{"formula": "Au₆LaSi₂", "sg": "P4/mmm, No. 123", "case": "neutral Laᵢ defect, 36-atom simulation cell", "xc": "BEEF-vdW", "density of states within about 0.4 eV of the Fermi energy [states/eV per atom]": 0.362}
{"formula": "L10 PtCo", "sg": "P4/mmm, No. 123", "measured": "ordered moment = 1.7 μB (for Co, on a powder)", "xc": "r²SCAN+rVV10", "density of states within about 0.4 eV of the Fermi energy [states/eV per atom]": 0.822, "spin polarization near E_F [%]": -63.92, "maximum local spin moment [μB]": 2.159}